YbBr2 (P-3m1)
functional: r²SCAN+rVV10
V/N: 30.9 A^3/atom
expt.: YbBr2 (Pnnm): volume = 33.46 Å³/atom (diffraction)